{"formula": "RbSn2Tl2", "sg": "I4/mmm", "xc": "Meep, on r²SCAN+rVV10", "wire-grid polarizer extinction ratio at 248 nm [dB]": 17.5, "wire grid polarizer transmission (248 nm) [%]": 46}
{"formula": "Pd4Cu3", "sg": "C2/m", "xc": "r2SCAN meta-GGA", "incompressibility [GPa]": 174}
{"formula": "KNbO2(SeO4)·H2O", "sg": "P21/c", "xc": "Boltzmann equation in r²SCAN", "relative coherence contribution to the lattice thermal conductivity at 300 K (BTE, r2SCAN) [%]": 39.00, "κph anisotropy (most conductive over least conductive direction) at T = 300 K in r2SCAN": 1.23, "lowest directional κL at 300 K (r2SCAN) [W m-1 K-1]": 1.07, "r2SCAN average phonon linewidth-to-frequency ratio at 300 K [%]": 5.3, "average κL at 300 K (BTE, r2SCAN) [W m-1 K-1]": 1.23}
{"formula": "CdHgTe2", "sg": "R3m", "case": "temperature: 300, mass of: Hg, mass: 112.4", "xc": "Boltzmann equation in r²SCAN+rVV10, with Hg's mass set to 112.4", "directionally averaged κL at 300 K from the r2SCAN phonon BTE with one element's mass altered [W m-1 K-1]": 1.37, "maximum directional κL at 300 K from the r2SCAN phonon Boltzmann transport equation with one element's mass modified [W m-1 K-1]": 1.39, "lowest directional κL at 300 K (r2SCAN, phonon BTE, mass of one element altered) [W m-1 K-1]": 1.36, "lattice thermal conductivity anisotropy κ_max/κ_min at 300 K with one element's mass changed (BTE, r2SCAN)": 1.02, "orientationally averaged lattice thermal conductivity κl at 300 K with monoisotopic elements and mass substitution on one species (Peierls–Boltzmann equation, r2SCAN) [W m-1 K-1]": 1.38, "average phonon linewidth-to-frequency ratio at 300 K from the r2SCAN Boltzmann transport equation with the mass of one element modified [%]": 6.60}
{"formula": "La2SeSn", "sg": "R-3m", "case": "temperature: 300", "xc": "Boltzmann equation in r²SCAN", "r2SCAN BTE mode-averaged phonon linewidth normalized by frequency at 300 K [%]": 0.73, "relative coherence contribution to the lattice thermal conductivity at 300 K (BTE, r2SCAN) [%]": 0.94}
{"formula": "AlCdSbTe", "sg": "Pmn21", "xc": "HSE06 hybrid DFT", "cell volume per atom [A^3/atom]": 32.0}
{"formula": "TmAgO2", "sg": "R-3m", "xc": "HSE06 hybrid DFT", "cell volume per atom [A^3/atom]": 15.8}
{"formula": "Au6CuMg5", "sg": "Immm", "xc": "r2SCAN meta-GGA", "magnetization M [μ_B/atom]": 0.00}
{"formula": "Ge2Lu2O7", "sg": "C2/m", "xc": "HSE06 hybrid DFT", "magnetization M [μ_B/atom]": 0.00}
{"formula": "Fe5Zn4", "sg": "I4/mmm", "xc": "r²SCAN+DMFT at 600 K with a fixed double counting, paramagnetic, with an assumed rate for phonons", "dc resistivity ρ at T = 600 K (DMFT) [μΩ cm]": 129, "thermoelectric power calculated within DMFT at 600 K [μV/K]": -4.9}
{"formula": "Mg2VN3", "sg": "Cmc21", "case": "temperature: 300, mass of: Mg, mass: 112.5", "xc": "Boltzmann equation in r²SCAN, with Mg's mass set to 112.5", "directionally averaged κL at 300 K from the r2SCAN phonon BTE with one element's mass altered [W m-1 K-1]": 18.53, "maximum directional κL at 300 K from the r2SCAN phonon Boltzmann transport equation with one element's mass modified [W m-1 K-1]": 19.47, "lowest directional κL at 300 K (r2SCAN, phonon BTE, mass of one element altered) [W m-1 K-1]": 17.04, "lattice thermal conductivity anisotropy κ_max/κ_min at 300 K with one element's mass changed (BTE, r2SCAN)": 1.14, "orientationally averaged lattice thermal conductivity κl at 300 K with monoisotopic elements and mass substitution on one species (Peierls–Boltzmann equation, r2SCAN) [W m-1 K-1]": 19.98, "average phonon linewidth-to-frequency ratio at 300 K from the r2SCAN Boltzmann transport equation with the mass of one element modified [%]": 1.24}
{"formula": "Ca2GeO4", "sg": "P21/c", "measured": "Ca2GeO4 (cunyite, Pnma): thermal conductivity = 0.03 W/(cm K), or 3 W/(m K) (298 K, Cr4+-doped laser crystal)", "xc": "r2SCAN meta-GGA", "κph,a (300 K, r2SCAN BTE) [W m-1 K-1]": 2.03, "lattice thermal conductivity along the b axis at 300 K (BTE, r2SCAN) [W m-1 K-1]": 2.47, "c-axis phonon thermal conductivity κph at T = 300 K (Boltzmann transport equation, r²SCAN meta-GGA) [W m-1 K-1]": 2.14, "cutoff MFP giving half of the total lattice thermal conductivity at 300 K by the BTE with the r2SCAN meta-GGA [nm]": 7.8, "κL (avg., isotopically pure, 300 K, r2SCAN-BTE) [W m-1 K-1]": 2.22, "4-phonon to total scattering rate ratio for heat-carrying modes (phonon BTE, r2SCAN, 300 K) [%]": 17.5}
{"formula": "In2IrSr", "sg": "Cmcm", "xc": "Meep, on r²SCAN", "wire-grid polarizer extinction ratio at 193 nm [dB]": 15.5, "wire grid polarizer transmission (193 nm) [%]": 26}
{"formula": "chalcopyrite LiGaTe2", "sg": "I-42d", "xc": "r²SCAN+rVV10", "cell volume per atom [A^3/atom]": 29.6}
{"formula": "beta-O3Te", "measured": "volume = 11.27 Å³/atom (diffraction)", "xc": "r²SCAN+rVV10", "cell volume per atom [A^3/atom]": 11.3}
{"formula": "NZr6", "sg": "P-31m", "xc": "phonons alone in r²SCAN, at 300 K", "r2SCAN electron mean free path at 300 K, including any spin-orbit correction [nm]": 3.5, "phonon-limited electrical resistivity at 300 K (r2SCAN, including any spin-orbit correction) [μΩ cm]": 89.88}